DFT results

formula	symmetry	observed	method	remark	result
RbBa2HfTaO7	#123	-	DFT-HSE06	-	theoretical Eg^dir 2.72 eV
Ba4Zn3GeF16	#1	-	DFT-HSE06	-	theoretical Eg^dir 5.93 eV
Al2SiS2	#164	-	DFT-HSE06	-	theoretical Eg^dir 2.00 eV
NaTaW3O12	C2/c	-	DFT-HSE06	-	theoretical Eg^dir 4.49 eV; crystal density 5.72 g/cm^3; energy relative to competing phases 23 meV atom⁻¹
Rb2ZrTe3	#14	-	DFT-r2SCAN	-	theoretical Eg^dir 0.57 eV; theoretical band gap including spin-orbit coupling 0.48 eV
Ca2CrN3	C2/c	-	DFT-r2SCAN	-	theoretical Eg^dir 0.15 eV
MgNiO2	#141	-	DFT-HSE06	-	theoretical Eg^dir 5.25 eV; crystal density 5.22 g/cm^3; energy relative to competing phases -1 meV atom⁻¹
MoSeS	#51	MoSeS (Janus 1H monolayer, P3m1): optical gap = 1.75 eV (monolayer, 77 K, photoluminescence)	DFT-HSE06	-	theoretical Eg^dir 1.83 eV; theoretical band gap including spin-orbit coupling 1.48 eV
AgCuGaAlTe4	I-4	-	DFT-HSE06	-	theoretical Eg^dir 1.51 eV; theoretical band gap including spin-orbit coupling 1.29 eV; crystal density 5.53 g/cm^3; energy relative to competing phases 11 meV atom⁻¹
Na2Li6CeO6	#148	-	DFT-r2SCAN	-	theoretical Eg^dir 2.75 eV
Lu2O2Te	#139	-	DFT-HSE06	-	theoretical Eg^dir 2.88 eV; theoretical band gap including spin-orbit coupling 1.20 eV
BaAg2SiO4	I222	-	r²SCANh	-	theoretical Eg^dir 2.94 eV; theoretical band gap including spin-orbit coupling 1.88 eV; crystal density 6.32 g/cm^3; energy relative to competing phases 57 meV atom⁻¹
Mn3Ge2O(PO4)6	#148	-	r²SCAN+U	-	theoretical Eg^dir 2.25 eV
Be13C5N2	P4/mmm	-	DFT-HSE06	-	theoretical Eg^dir 2.39 eV
Mg5TeSe4	#160	-	HSE06+D3	-	theoretical Eg^dir 2.30 eV; theoretical band gap including spin-orbit coupling 1.63 eV; crystal density 4.59 g/cm^3; energy relative to competing phases 29 meV atom⁻¹
Y2W3O12	#167	-	DFT-HSE06	-	theoretical Eg^dir 6.22 eV; theoretical band gap including spin-orbit coupling 6.16 eV
Tb4As2Se3	#8	-	DFT-HSE06	4f levels left out	theoretical Eg^dir 1.07 eV; theoretical band gap including spin-orbit coupling 0.49 eV
HfCl2	#194	-	HSE06+D3	-	theoretical Eg^dir 2.30 eV; theoretical band gap including spin-orbit coupling 1.32 eV; crystal density 6.92 g/cm^3; energy relative to competing phases 3 meV atom⁻¹
Ca2As2O7	Pnma	-	DFT-HSE06	-	theoretical Eg^dir 5.66 eV; theoretical band gap including spin-orbit coupling 5.66 eV
Heusler Ru2TaGa	#225	-	DFT-HSE06	-	theoretical Eg^dir 0.76 eV
Zn3V2O8	Cmce	band gap = 2.96 eV (powder, UV-vis absorption edge with integrating sphere)	DFT-HSE06	-	theoretical Eg^dir 4.40 eV
Ba2PdH4	P21/c	-	r²SCAN+rVV10	-	theoretical Eg^dir 1.38 eV
K6Li3Al3Sb2As4	#72	-	DFT-HSE06	-	theoretical Eg^dir 2.05 eV; theoretical band gap including spin-orbit coupling 1.94 eV
LuCuO2	#194	-	DFT-HSE06	-	theoretical Eg^dir 4.13 eV; theoretical band gap including spin-orbit coupling 3.89 eV